{"formula": "ordered ZnGe0.5Si0.5N2", "sg": "No. 7", "case": "biaxial ε∥ = -3%, (010) plane", "xc": "HSE06@PBE", "calculated E_gap [eV]": 4.45}
{"formula": "CdBiO2Cl", "sg": "P21/m", "xc": "PBE+D3(BJ)", "calculated E_gap [eV]": 2.96}
{"formula": "ordered Hf0.5Ti0.5Se2", "sg": "No. 11", "case": "ordered P21/m structure with 25% unlike-atom pairs", "xc": "HSE06", "calculated E_gap [eV]": 1.16}
{"formula": "W2InCuO8", "sg": "No. 3", "case": "under uniaxial strain of +2% in the [001] direction, other dimensions fixed", "xc": "GW (G0W0 from PBE)", "calculated E_gap [eV]": 1.04}
{"formula": "BaHgGeSe4", "sg": "Ama2", "case": "+3.6% shear strain between [001] and [010]", "xc": "HSE06@PBE", "calculated E_gap [eV]": 2.21, "observed": "unstrained BaHgGeSe4 (Ama2): optical gap 2.49 eV (at an unstated temperature)"}
{"formula": "PbSiGe2", "sg": "No. 46", "case": "ordered C2 structure", "xc": "PBEsol", "calculated E_gap [eV]": 0.00}
{"formula": "CdIn2S4", "sg": "Fd-3m", "xc": "r2SCAN", "calculated E_gap [eV]": 1.77, "observed": "band gap 2.3 eV (thiospinel, powder, UV-vis/NIR diffuse reflectance)"}
{"formula": "Hf3Ti2N5", "sg": "R-3m", "case": "+2% uniaxial strain along [0001]", "xc": "rev-vdW-DF2", "calculated E_gap [eV]": 0.00}